First-principles data

When 4H-ZnS in P63mc (started as P63mc (form 1)) is calculated with SevenNet-l3i5+D3(BJ) (machine-learned potential), the volume is 19.5 Å³ per atom. Experimentally, it has a volume of 19.81 Å³/atom (4-layer polytype, diffraction).
We ran r2SCAN0 on MgCaNH in I4_1md, tetragonal (+0.75% biaxial strain in the (100) plane) and found that its calculated smallest direct gap is 3.750 eV.
When an isolated sheet of Mo2Te3S is calculated with GGA-PBEsol (remark: doubtful), the electron affinity is 3.63 eV.
We ran PET-MAD-S 1.6 (machine-learned potential) on chalcopyrite ZnSiAs2 in I-42d and found that its volume is 21.5 Å³ per atom.
When NbTa2PO10 in Pmm2, orthorhombic is calculated with GGA-PBEsol, the volume is 11.4 Å³ per atom.
When NiPdCoMn in Pmmm, orthorhombic is calculated with GGA-PBEsol (remark: doubtful), the mean Fermi velocity is 2.373 10⁵ m/s.
When ZnMgO2 in R3m, rhombohedral (-2.4% biaxial strain in the (0001) plane) is calculated with PET-OMAD-S (machine-learned potential), the volume is 11.5 Å³ per atom.
We ran SevenNet-0 (machine-learned potential) on VMnSb2Br2 in Pm, monoclinic (remark: doubtful: it relaxed to a cell whose proportions differ from the given one's by over 8%) and found that its lowest optical phonon at the zone centre (negative if imaginary) is 28.13 cm⁻¹.
We ran SevenNet-l3i5 (machine-learned potential) on Hf2PbBaO6 in Pmm2, orthorhombic and found that its lowest optical phonon at the zone centre (negative if imaginary) is 34.37 cm⁻¹.
We ran HSE on an isolated sheet of HfSSe and found that its calculated band gap is 1.58 eV.
When TaVSe5 in I4mm is calculated with GGA-PBE, the density is 3.931 g/cm³, the mean distance to the nearest neighbour is 2.375 Å, the lattice constant a is 6.662 Å, the lattice constant c is 11.93 Å and the mean distance from the Se site to its 2 nearest neighbours is 2.422 Å.
When NiPtCo2 in Pmmm, orthorhombic is calculated with PET-OMat-S (machine-learned potential), the volume is 12.2 Å³ per atom.
We ran GW (G0W0@PBE) on BiSbSeTe2 in R3m, rhombohedral (at 1.5 GPa) (remark: doubtful: the gap is so narrow that the bands may be crossed or inverted) and found that its calculated band gap is 0.09 eV.
When Ga5InP6 in Cm, monoclinic is calculated with PET-MAD-S 1.6 (machine-learned potential), the volume is 21.1 Å³ per atom.
We ran rigid-ion Morse (force field) on tetragonal BaTiO3 in P4mm (+2.4% uniaxial strain along [001], other dimensions held) (remark: doubtful) and found that its lowest optical phonon at the zone centre (negative if imaginary) is 183.9 cm⁻¹.
When Ti8Ge7C in F-43m is calculated with PET-OMat-S (machine-learned potential), the lowest optical phonon at the zone centre (negative if imaginary) is -74.17 cm⁻¹.
We ran AM05 on Al4Sb3As in P-43m, cubic and found that its calculated band gap is 0.72 eV.
We ran r²SCAN on AlBAsSb in R3m, rhombohedral (-0.75% biaxial strain in the (0001) plane) and found that its strain normal to the (0001) plane is 0.383 %.
We ran GGA-PBE on InLiCs2Cl6 in Fm-3m, cubic (remark: doubtful) and found that its static permittivity is 29.3.
When InSb in Immm, orthorhombic (-1.5% biaxial strain in the (100) plane) is calculated with r2SCAN+D4, the density of states within about 0.2 eV of the Fermi level is 0.372 states/eV per atom and the mean Fermi velocity is 13.41 10⁵ m/s.
When ZrGeO4 in I-4m2, tetragonal (+3% biaxial strain in the (110) plane) is calculated with MACE-MPA-0+D3(BJ) (machine-learned potential), the volume is 13.1 Å³ per atom. When unstrained ZrGeO4 (I41/a) is measured, the volume is 10.41 Å³/atom (diffraction).
When an isolated sheet of ReMoS4 is calculated with r²SCAN, the density of states within about 0.2 eV of the Fermi level is 0.558 states/eV per atom.
When TlAsI4 in Cmmm, orthorhombic (on the lattice of TlSbI4) is calculated with PBE0@PBE, the calculated band gap is 1.72 eV.
When an isolated sheet of In2SeS is calculated with GGA-PBEsol, the calculated band gap is 1.79 eV.
When MnZnS2 in Cm (-0.75% biaxial strain in the (010) plane) is calculated with PET-OMat-S (machine-learned potential), the energy relative to the unstrained cell is 0.829 meV/atom and the mean in-plane stress, positive in tension is -0.822 GPa.
We ran r²SCAN on Ti2ZrPb3O9 in Pm, monoclinic (+4.5% shear strain between [100] and [010]) (remark: doubtful) and found that its hole mass (harmonic mean over directions) is 0.567 m_e.
When HfO2 in P4_2/nmc, tetragonal is calculated with MACE-MPA-0+D3(BJ) (machine-learned potential), the volume is 11.0 Å³ per atom. In the lab, HfO2 (P21/c) shows a volume of 11.53 Å³/atom (diffraction).
When Cd4S3Se in Pmm2 (-0.8% biaxial strain in the (001) plane) is calculated with MACE-MPA-0 (machine-learned potential), the volume is 27.1 Å³ per atom.
When NiMnCo2Fe2 in P4/mmm, tetragonal is calculated with MACE-MPA-0 (machine-learned potential) (remark: without LO-TO splitting), the top optical phonon is 241 cm⁻¹.
When GaInTe3 in Cm, monoclinic is calculated with GGA-PBE (remark: doubtful: the gap is so narrow that the bands may be inverted), the hole mass (harmonic mean over directions) is 0.424 m_e.
We ran LAK on AlGaN2 in P3m1, trigonal (-3.6% biaxial strain in the (0001) plane, other dimensions held) and found that its hole mass (harmonic mean over directions) is 0.752 m_e.
When ScAu2 in I4/mmm is calculated with PET-OMat-S (machine-learned potential), the energy of formation is -0.84 eV per atom. As measured, it has a formation enthalpy of -250.2 kJ/mol, or -0.8644 eV/atom (high-temperature direct synthesis calorimetry).